DFT results

According to PBE+D3(BJ), α-V2O5 [Pmmn] (at 1 GPa) (remark: without LO-TO splitting) has a top zone-centre optical mode of 1029 cm-1. In experiments on V2O5 (Pmmn) at ambient pressure, the highest zone-centre phonon is 992 cm⁻¹ (Raman spectroscopy).

At the PET-MAD-S 1.6 (machine-learned potential) level, Zr3W3Sb2 [R32] shows a lowest zone-center optical phonon frequency (negative if imaginary) of 80.92 cm-1.

According to MACE-MPA-0 (machine-learned potential), HgPb2B2O6 [R-3m] (remark: without LO-TO splitting) has a top zone-centre optical mode of 1110 cm-1.

At the WC level, SrBa2SO6 [Fm-3m] shows a harmonic mean of the directional hole effective masses of 1.952 mₑ.

According to DFT (PBE), ScAlAs2 [P4/mmm] has an enthalpy of formation of -0.71 eV atom⁻¹.

At the DFT (PBE) level, SnCoAg2O4 [C2/m] (spins alternating (010) planes) shows a calculated density of 6.825 g/cc and an average nearest-neighbor distance ⟨dNN⟩ of 2.099 angstrom.

At the r2SCAN+SOC level, PdAu4Cu3Sn4 [C2/m] (-3.6% uniaxial strain along [001]) shows a calculated band gap Eg of 0.00 eV.

According to DFT (PBEsol), a freestanding sheet of SnNBr has a conduction band minimum below the vacuum level of 5.02 eV.

At the DFT (PBE) level, AgCo [P-6m2] shows an electronic density of states near the Fermi level (within about 0.2 eV) of 1.075 states/eV per atom, a mean Fermi speed of 3.156 10⁵ m/s, an electron spin polarization in an energy window around EF of -72.74 % and a largest on-site spin moment of 1.785 μB.

According to PET-OMat-S (machine-learned potential), Ni4PdCo2 [R-3m] has a volume per atom of 11.6 Å^3/atom.

At the MACE-MPA-0 (machine-learned potential) level, NiLa2O4 [Fmmm] shows a volume per atom of 13.6 Å^3/atom. Experimentally, NiLa2O4 (Cmce) has a volume of 13.47 Å³/atom (diffraction).

At the DFT (PBEsol) level, ordered Sn1.5Ge1.5N4 [Pm] (+2.25% biaxial strain in the (001) plane) shows a volume per atom of 14.6 Å^3/atom.

At the PET-OMat-S (machine-learned potential) level, Nb5As6 [P6_3/mcm] shows a bulk modulus B0 of 89 GPa.

According to DFT (PBEsol), Sr2ZnWO6 [Fm-3m] (at 8 GPa) has a volume per atom of 11.9 Å^3/atom. In experiments on Sr2ZnWO6 (Fm-3m) at ambient pressure, the volume is 12.59 Å³/atom (diffraction).

According to DFT (PBEsol), Ga3As2Sb [P2/m] has a volume per atom of 20.2 Å^3/atom.

According to MACE-MPA-0 (machine-learned potential), cubic perovskite PaBaO3 has a volume per atom of 18.0 Å^3/atom.

According to DFT (PBE), Dy2Co7B3 [P6/mmm] has a unit cell dimension a of 5.018 angstrom and a lattice parameter c of 12.74 angstrom. Experimentally, it has a = 5.04, c = 12.796 Å (diffraction).

According to DFT (LDA), Li2AgIn [Fm-3m] (remark: without LO-TO splitting) has a top zone-centre optical mode of 414 cm-1.

At the revPBE level, a sheet of HfSnSeS3 (-1.6% uniaxial strain in its plane, at right angles to a shortest lattice vector) shows a calculated band gap Eg of 0.26 eV.

According to DFT (PBEsol), GaZn2Si [Fm-3m] has a volume per atom of 15.9 Å^3/atom.

According to DFT (PBEsol), Al5BN3P3 [Cm] (at 12 GPa) has an electronic density of states near the Fermi level (within about 0.4 eV) of 0.149 states/eV per atom.

According to WC, Bi3Eu [P4/mmm] (-0.75% biaxial strain in the (001) plane) has a net magnetic moment μ of 0.00 μB per atom.

According to PBE+D3(BJ), LiICl2 [R-3m] (at 1.5 GPa) has a calculated minimum direct band gap of 1.797 eV.

At the DFT (PBE) level, CrZnSSe [Cm] (remark: not the ground state) shows a volume per atom of 21.8 Å^3/atom.